| Formula | Space group | Case | expt. | Theory | Cell volume per atom [A^3/atom] |
|---|---|---|---|---|---|
| Pd$_{2}$Cu$_{2}$Sn | #12 | +3% biaxial strain in the (001) plane | - | PET-OMat-S (machine-learned potential) | 15.4 |
| Au$_{3}$PSe$_{4}$ | #31 | - | - | OFR2 | 23.6 |
| YCoGeSi | #63 | - | - | DFT-PBEsol | 16.4 |
| C$_{4}$H$_{10}$N$_{2}$O$_{4}$ | #19 | - | volume = 8.11 Å³/atom (diffraction) | SCAN+rVV10 | 7.5 |
| Fe3B | Pnma | +1.5% uniaxial strain along [001] | - | MACE-MPA-0 (machine-learned potential) | 9.8 |
| Zr$_{2}$CoGe$_{2}$ | #12 | - | - | MACE-MPA-0 (machine-learned potential) | 17.0 |
| Co$_{4}$Al$_{3}$Ge | #47 | - | - | PET-OMat-S (machine-learned potential) | 11.7 |
| TiVCSi | #164 | -0.8% uniaxial strain along [0001] | - | HSE12s | 11.7 |
| BeAg2F4 (beryllium silver fluoride) | I-42m | - | - | PET-MAD-S 1.6 (machine-learned potential) | 13.6 |
| Al3GaO4 | C2 | - | - | DFT (r2SCAN) | 12.8 |
| TiW$_{2}$O$_{8}$ | #164 | - | - | rev-vdW-DF2 | 15.3 |
| Ca2GeAs2 | Cmc21 | - | - | PET-OMat-S (machine-learned potential) | 24.8 |
| ZrS$_{2}$ | #186 | -0.5% biaxial strain in the (0001) plane | - | rev-vdW-DF2 | 22.5 |
| Zr$_{5}$Ni$_{2}$Au | #115 | - | - | GAM | 19.3 |
| ordered Mg$_{0.25}$Hg$_{0.75}$Se | #160 | - | - | DFT-PBEsol | 28.2 |
| C$_{32}$H$_{16}$B$_{2}$Co$_{2}$O$_{8}$ | #2 | +2.4% uniaxial strain along [100] | unstrained C32H16B2Co2O8 (P-1): volume = 11.81 Å³/atom (93 K, diffraction) | rVV10 | 11.5 |
| ordered Ti$_{0.75}$Zr$_{0.25}$Ru | #12 | - | - | MACE-MPA-0 (machine-learned potential) | 15.4 |
| ZrSnPtTe$_{6}$ | #8 | - | - | DFT (r2SCAN) | 31.7 |
| Nb5Ir7 | Pmm2 | +1.2% uniaxial strain along [010] | - | DFT (r2SCAN) | 15.7 |
| Hf$_{3}$Mn$_{2}$Ag | #123 | at 15 GPa | - | hybrid DFT (HSE06) | 15.7 |
| Na$_{3}$NbSe$_{2}$Te$_{2}$ | #42 | - | - | r2SCAN+rVV10+SOC | 28.6 |
| Ba$_{2}$ZnAl | #44 | - | - | optB88-vdW | 33.4 |
| SiC | P-4m2 | +0.5% biaxial strain in the (001) plane | unstrained SiC (R3m): volume = 10.36 Å³/atom (diffraction) | GFN1-xTB (tight binding) | 11.4 |
| Mo$_{4}$AuGeC$_{2}$ | #187 | -1.6% uniaxial strain along [11-20] | - | DFT-PBEsol | 13.3 |
| Nb$_{3}$In | #123 | - | Nb3In (Pm-3n): volume = 18.64 Å³/atom (diffraction) | r2SCAN+SOC | 18.8 |
| Mo$_{3}$Pt$_{5}$ | #123 | - | - | DFT-PBEsol | 14.9 |
| zinc-blende MgSe | #216 | - | - | hybrid DFT (HSE06) | 26.3 |
| triclinic CuWO$_{4}$ | - | -1.2% biaxial strain in the (001) plane | unstrained CuWO4 (P-1): volume = 11.02 Å³/atom (diffraction) | PET-OMat-S (machine-learned potential) | 11.7 |
| Li$_{2}$CN$_{2}$ | #139 | +1% biaxial strain in the (001) plane | unstrained Li2CN2 (I4/mmm): volume = 11.78 Å³/atom (diffraction) | DFT (r2SCAN) | 11.8 |
| Ta$_{2}$Cu$_{3}$ | #139 | - | - | DFT (r2SCAN) | 14.2 |
| Ti$_{3}$NbMo$_{4}$ | #123 | - | - | DFT (r2SCAN) | 16.0 |
| MgMnSe$_{2}$ | #115 | - | - | DFT (LDA) | 24.8 |